DFT results

## rhombohedral GaAlNAs in R3m, (11$\bar{2}$0) facet, 7.1 Å thin film
PW91 results
ionization potential: 4.91 eV

## 2H-InAs
PBE results
lattice constant a: 4.368 Å
lattice constant c: 7.176 Å
density: 5.314 g/cm³
mean distance to the nearest neighbour: 2.678 Å
shortest distance between two atoms: 2.678 Å
expt.: a = 4.274 Å (wurtzite); InAs (cubic, F-43m): density = 5.667 g/cm³ (300 K)

## rhombohedral GeSb$_{2}$SeTe$_{3}$ in R3m
r2SCAN+rVV10 results
remark: doubtful: it includes the strain energy of another functional's geometry
energy of formation: -0.14 eV per atom

## monoclinic In$_{2}$GaAlAs$_{3}$N in Pm
MACE-MPA-0 (machine-learned potential) results
energy of mixing from In2GaAlN4 and In2GaAlAs4 in the Pm structure: 62.66 meV/atom

## shandite-type Co$_{3}$Sn$_{2}$S$_{2}$
SevenNet-l3i5 (machine-learned potential) results
volume: 15.8 Å³ per atom
expt.: volume = 15.54 Å³/atom (diffraction)

## AlSb in F-43m, (110) surface, 8.7 Å film
r2SCAN results
mean distance to the nearest neighbour: 2.659 Å
distance between the film's outermost nuclei: 7.117 Å
shortest distance between two atoms: 2.646 Å

## tetragonal CoSn$_{2}$ in I4/mcm, (101) facet, 10.2 Å thin film
PBE results
remark: doubtful: it includes the strain energy of another functional's geometry
surface energy: 0.58 J/m²

## Au3In in Pmmn
PET-OMAD-S (machine-learned potential) results
volume: 17.8 Å³ per atom
expt.: volume = 17.98 Å³/atom (diffraction)

## zinc-blende CdSe in F$\bar{4}$3m, $\mathrm{V_{Cd}}^{×}$ defect, Se-rich limit, 32-atom supercell
PBE+D4 results
remark: doubtful: it includes the strain energy of another functional's geometry
defect formation energy: 2.22 eV

## tetragonal InGa$_{2}$Sb$_{3}$ in I$\bar{4}$m2
LDA results
remark: doubtful
elastic constant C44: 34.58 GPa
Poisson's ratio (Hill average): 0.286
Vickers hardness (empirical estimate): 3.931 GPa
longitudinal speed of sound in a polycrystal: 3.881 km/s
transverse speed of sound in a polycrystal: 2.124 km/s
elastic Debye temperature: 227.7 K

## cubic RhAl$_{3}$ in Pm$\bar{3}$m, (111) facet, 8.9 Å thin film
WC results
remark: doubtful: it includes the strain energy of another functional's geometry
surface energy: 0.78 J/m²

## Ga2Al3Sb5 in R3m
PBE results
lattice constant a: 4.406 Å
lattice constant c: 53.85 Å

## orthorhombic Fe$_{2}$Pt$_{3}$PdNi$_{2}$ in Cmmm, $\mathrm{Au_{Pt}}$ defect (next to 4 Fe, 4 Ni and 4 Pt), 16.7% Au doping
r2SCAN results
density of states within about 0.4 eV of the Fermi level: 0.672 states/eV per atom
spin polarisation near the Fermi level: -60.54 %
net spin moment of the cell: 19.9 μB
largest spin moment on one atom: 3.489 μB

## bct C in I4/mmm, (101) surface, 4.3 Å film, hydrogen-capped
r2SCAN+D4 results
electron affinity: 0.57 eV

## trigonal HfSeTe in P3m1, nanosheet, 1L nanosheet
PBE+D3(BJ) results
cleavage energy: 0.46 J/m²

## monoclinic MgZnO$_{2}$ in Cm, $\mathrm{Ni_{Zn}}$ defect (site 1 of 4), 12.5% Ni doping
r2SCAN results
net spin moment of the cell: 2.001 μB
largest spin moment on one atom: 1.681 μB

## rhombohedral Al$_{4}$C$_{3}$, $\mathrm{V_{C}}^{×}$ defect (6-fold site), simulation box of 49 atoms
optB88-vdW results
remark: doubtful
net spin moment of the cell: 2 μB

## monoclinic ScTa$_{2}$NbRe$_{2}$ in Cm
PBE results
energy of formation: -0.17 eV per atom

## monoclinic HfCl$_{4}$ in P2/c
PBE+D3(BJ) results
static permittivity: 5.6

## AgAlAs2P2 in C2, Si substituting for As, 1 in 8
PBEsol results
computed widest gap near the Fermi level: 0.819 eV
computed gap between filled and empty levels: 0.000 eV

## trigonal YSc$_{5}$N$_{6}$ in P$\bar{3}$m1
PBEsol results
density of states within about 0.4 eV of the Fermi level: 0.040 states/eV per atom

## VSe$_{2}$, $\mathrm{Br_{Se}}$ defect in a sheet, 12.5% Br doping
PBEsol results
density of states within about 0.4 eV of the Fermi level: 0.574 states/eV per atom
spin polarisation near the Fermi level: -14.13 %
net spin moment of the cell: 2.974 μB
largest spin moment on one atom: 0.979 μB

## rock-salt HfC in Fm-3m
SCAN results
density of states within about 0.2 eV of the Fermi level: 0.123 states/eV per atom

## orthorhombic SnGeSe$_{2}$ in Pmc2$_{1}$, nanosheet, 2-layer
LDA results
remark: doubtful
electron affinity: 4.37 eV